Simulation summary

* As₄La₂Sr₃ (P1): r²SCAN volume 34.2 Å³ per atom
* MoO₆PdRu (P4₂nm): r²SCAN volume 11.1 Å³ per atom
* Cl₆FeMo (P-31m): r2SCAN+U+rVV10 volume 24.8 Å³ per atom
* Bi₃NiO₆ (P-1): r2SCAN+U+rVV10 volume 14.4 Å³ per atom
* AuPd₃V₂ (Cm): r²SCAN volume 14.9 Å³ per atom
* Cu₂Hg₂Se₅Si (P2₁2₁2), ISPIN = 1: r2SCAN+rVV10 volume 23.3 Å³ per atom
* CuN₃Si₂ (Cmc2₁): r²SCAN volume 9.9 Å³ per atom
* CuPd₂ (Pnma): r²SCAN volume 13.9 Å³ per atom
* Ir₂O₇Rh₃ (P3): r²SCAN volume 11.2 Å³ per atom
* Cs2SbBr6 (Fm-3m): HSEsol volume 34.9 Å³ per atom
* CaLa₂Se₆Zr (P2₁/c): r2SCAN+rVV10 volume 27.1 Å³ per atom
* Y2W2O7 (C2/m): r2SCAN+U volume 12.4 Å³ per atom
* alpha-V2O5 (Pmmn): r2SCAN+rVV10 volume 12.3 Å³ per atom [lab value: volume = 12.80 Å³/atom (292 K, diffraction)]
* ZrMo2O7 (Pc): r2SCAN+rVV10 volume 11.8 Å³ per atom
* Cr₂Ir₃Ti (Pmma): r²SCAN volume 14.1 Å³ per atom
* YGa3O6 (P63/mmc): r²SCAN volume 10.1 Å³ per atom
* AuCaGaO₄ (R3m): r²SCAN volume 12.3 Å³ per atom
* La₂MnO₆Sr (P2₁/c): r2SCAN+U volume 13.7 Å³ per atom
* Cs4MgTl4Sn8 (C2/m), no spin: r²SCAN volume 39.7 Å³ per atom
* FeSc (P2₁/m): r²SCAN volume 17.2 Å³ per atom
* AlBN2 (P21): r²SCAN volume 9.3 Å³ per atom
* MnO₃Po (Pnma): r2SCAN+U volume 13.1 Å³ per atom
* ScZrS2 (P63/mmc): r2SCAN+rVV10 volume 17.7 Å³ per atom
* AlF3 (R3): r²SCAN volume 15.1 Å³ per atom [lab value: AlF3 (R-3c): volume = 10.90 Å³/atom (diffraction)]
* BiCs₂H (I4mm): r²SCAN volume 50.6 Å³ per atom
* Al₄Pt₅Rh₂Y (I4/mmm): r²SCAN volume 14.9 Å³ per atom
* CaTa2Ni4 (P4/mmm): r²SCAN volume 16.8 Å³ per atom
* CuGaSi₂ (Imm2): r²SCAN volume 17.8 Å³ per atom
* LaO₆Sc₃ (Pbcm), ISPIN = 1: r2SCAN+rVV10 volume 12.6 Å³ per atom
* AuBiW₅ (P3m1): r²SCAN volume 18.7 Å³ per atom
* SrSc3As3 (Pnma): r²SCAN volume 24.6 Å³ per atom
* CNb₃Ti₂ (C2): r²SCAN volume 15.6 Å³ per atom